DFT-PBE predicts that HfZrO4 in P-4m2 (biaxially strained by +2.4% in the (001) plane) has a lattice parameter along the a axis of 3.698 angstrom, a c-axis lattice parameter of 5.217 angstrom, a theoretical density of 7.765 g/cm^3, an average nearest-neighbor distance ⟨dNN⟩ of 2.099 angstrom, a distance from zirconium to the closest atom in its first coordination shell of 2.102 angstrom and a first-shell Zr bond distance (max.) of 2.102 angstrom.

rev-vdW-DF2 gives MoWSe4 in P-6m2 a theoretical density of 8.021 g/cm^3, an average nearest-neighbor distance ⟨dNN⟩ of 2.543 angstrom, a lattice parameter along the a axis of 3.302 angstrom, a c-axis lattice parameter of 13.06 angstrom and an average nearest-neighbor distance at the 6-coordinate W site of 2.546 angstrom.

optB88-vdW predicts that WMo in Ama2 (+1.6% biaxial strain in the (010) plane) has a DOS within ~0.2 eV of EF of 0.448 states/eV per atom.

revTPSS gives Cd5SeTe4 in I4/mmm (at 1 GPa) a DOS within ~0.2 eV of EF of 0.395 states/eV per atom.

rev-vdW-DF2 predicts that MnOF in Pnma has a theoretical energy band gap of 0.0 eV.

DFT-PBEsol predicts that Na4OsN2S in P4/mmm has an atomic volume of 16 Å3/atom.

PBE+U gives Na2FeInF7 in Imma a lattice parameter along the a axis of 7.559 angstrom, a b lattice parameter of 10.89 angstrom and a c-axis lattice parameter of 7.807 angstrom.

HSE06@PBE predicts that Sn2PF in Pmn2_1 has a theoretical Eg^dir of 1.320 eV.

HSE06@PBE gives beta-Ge3N4 a theoretical Eg^dir of 3.285 eV.

revTPSS predicts that MnS in R-3m has a magnetization M of 0.0 μB per atom.

DFT-PBEsol gives V5CN4 in R-3m (biaxially strained by -1% in the (11-20) plane) an atomic volume of 8 Å3/atom.

DFT-PBEsol predicts that ZrTa3Si4 in Pmm2 has a DOS within ~0.2 eV of EF of 0.468 states/eV per atom.

PET-MAD-S 1.6 (machine-learned potential) gives Sn2Si6C7Ge in P3m1 (biaxially strained by +0.8% in the (0001) plane) a strain-induced change in total energy of 1.940 meV/atom and an average in-plane normal stress (+ tensile, − compressive) of 3.014 GPa.

MACE-MPA-0 (machine-learned potential) predicts that TmLa in P-6m2 has an E_f of 0.1 eV per atom.

In the lab, CuMnO2 (triclinic, magnetically ordered, P-1) at ambient pressure shows an ordered moment of 3.05 μB (powder, for Mn, earlier neutron diffraction). HSE03 predicts that CuMnO2 in P-1 (P = 4.5 GPa) has a highest spin magnetic moment among all atomic sites of 3.759 Bohr magnetons.

DFT-r2SCAN predicts that TiW in Cmmm (+1.5% uniaxial strain along [010]) has an atomic volume of 16 Å3/atom.